First-principles data

With PET-OMAD-S (machine-learned potential), we obtain for Hg6ZnSeTe6 (space group R3m) (+2% uniaxial strain along [0001]) an E(ε) − E(0) of 2.346 meV atom⁻¹ and a σ<sub>uniaxial</sub> (tensile > 0) of 1.123 GPa.

With r²SCAN, we obtain for Ge1 Sc2 Se2 Te2 (space group I-4m2, no. 119) an E<sub>form</sub> of -1.09 eV per atom.

With PET-MAD-S 1.6 (machine-learned potential), we obtain for 4H-Ge (space group P63/mmc) (started as P63/mmc) an arithmetic mean of the Voigt and Reuss shear moduli of 36.50 GPa, an isotropic Young's modulus in the Voigt–Reuss–Hill (VRH) scheme of 90.95 GPa, a single-crystal elastic constant C11 of 112.4 GPa, a single-crystal elastic constant C12 of 37.60 GPa, a single-crystal elastic constant C13 of 27.17 GPa and a single-crystal elastic constant C33 of 128.0 GPa. Measurements on Ge (Fd-3m) find a shear modulus of 54.8 GPa and a Young's modulus of 131.7 GPa (298 K).

With PBE, we obtain for Cl2 N2 Si1 Sr2 (space group C2/m, no. 12) (remark: without LO-TO splitting) an ω<sub>max</sub>(Γ) of 1232 cm-1.

With PBEsol, we obtain for As2 Zn3 (space group Pn-3m, no. 224) a unit-cell edge length a of 5.836 Å, a volumetric mass density of 5.781 g/cm3, a mean nearest-neighbour distance of 2.527 Å, a shortest As nearest-neighbour distance of 2.527 Å and a distance from As to its farthest first-shell neighbor of 2.527 Å. In experiments on it, a = 5.81 Å (diffraction). In experiments on As2 Zn3 (phase not stated), the density is 5.528 g/cm³ (298 K).

With EAM (force field), we obtain for L12 PdCu<sub>3</sub> (space group Pm-3m, no. 221) a mean atomic volume of 12.7 Å3/atom. In the lab, PdCu3 (Pm-3m) shows a volume of 12.56 Å³/atom (diffraction).

With LDA, we obtain for Al1 Ga1 In1 O6 Sc1 (space group Cm, no. 8) (-1.5% uniaxial strain along [010]) a computed band-gap energy of 2.52 eV.

With PBE, we obtain for Mo1 Si4 W1 (space group C2/m, no. 12) (+2.25% biaxial strain in the (001) plane) a DOS within ~0.2 eV of E<sub>F</sub> of 0.122 states/eV per atom, an E(ε) − E(0) of 20.23 meV atom⁻¹ and an average in-plane normal stress (+ tensile, − compressive) of 10.15 GPa.